DFT results

At the GGA-PBEsol level, the (100) facet of ordered Ta0.5Nb0.5P [Imm2] (5.0 Å thick film) (remark: doubtful: it includes the strain energy of another functional's geometry) shows a surface energy per unit area of 3.06 J/m².
According to PBE0@PBE, Mo4Se7S [R3m] has a calculated bandgap of 1.84 eV.
According to GGA-PBE, ordered Sn0.25Ge0.75S0.5Te0.5 [Pm] (remark: doubtful) has a direction-averaged optical dielectric constant of 24.04 and a long-wavelength index of refraction (isotropic average) of 4.903.
According to AM05, ordered AuZn0.75Cd0.25 [R-3m] has a mean atomic volume of 16.0 Å3/atom.
According to r2SCAN meta-GGA, I4Zr [P2/c] has a calculated bandgap of 2.03 eV.
At the DFT-LDA level, the (100) facet of NiPtW [Imm2] (4.1 Å thick film) shows a work function of 5.17 eV.
At the PET-OMat-S (machine-learned potential) level, Fe3NiO4 [Pm-3m] shows a S-wave velocity of the polycrystalline material of 2.607 km s⁻¹ and a Debye temperature derived from elastic moduli of 402.0 K.
According to SCAN, CaCu5-type LaNi5 has a magnetic moment of 0.29 Bohr magnetons per atom.
At the MACE-MPA-0 (machine-learned potential) level, SrRuO3 [Cmcm] shows a mean atomic volume of 12.5 Å3/atom. In experiments on SrRuO3 (Pnma), the volume is 12.08 Å³/atom (diffraction).
At the GGA-PBEsol level, the point defect H_i⁰ in BaMn2Sb2 [I4/mmm] (pure-element reservoirs, 25-atom supercell) shows a ΔE_f of 0.26 eV.
According to GGA-PBE, the (10-10) facet of HfN [P63/mmc] (8.2 Å thick film) has a work function of 3.84 eV. In experiments on HfN (Fm-3m), the work function is 3.7 eV.
At the optB88-vdW level, the (001) facet of AgCaZn [C2/m] (15.9 Å thick film) shows a work function of 2.31 eV.
At the GGA-PBEsol level, anatase O2Ti [I41/amd] shows a length of lattice vector a of 3.770 Å, a length of lattice vector c of 9.553 Å, a ρ of 3.908 g/cm^3, an average distance from each atom to its closest neighbor of 1.928 Å and a shortest nearest-neighbor distance of 1.928 Å. Measurements on it find a = 3.78, c = 9.52 Å (anatase) and a density of 3.9 g/cm³ (anatase, specific gravity).
At the r2SCAN meta-GGA level, the (100) facet of BiCuOTe [P4/nmm] (4.1 Å thick film) (remark: doubtful: it includes the strain energy of another functional's geometry) shows a surface energy per unit area of 0.33 J/m².
At the r2SCAN meta-GGA level, GaO3Sc [Pnma] shows a length of lattice vector a of 5.354 Å, a cell length b of 7.488 Å, a length of lattice vector c of 5.030 Å, a ρ of 5.358 g/cm^3, an average distance from each atom to its closest neighbor of 1.987 Å and a shortest nearest-neighbor distance of 1.950 Å.
According to GGA-PBEsol, the point defect Ta_V in As2CCa3V [P-6m2] (1 in every 4 substituted) has a substitution energy E_sub of -0.38 eV.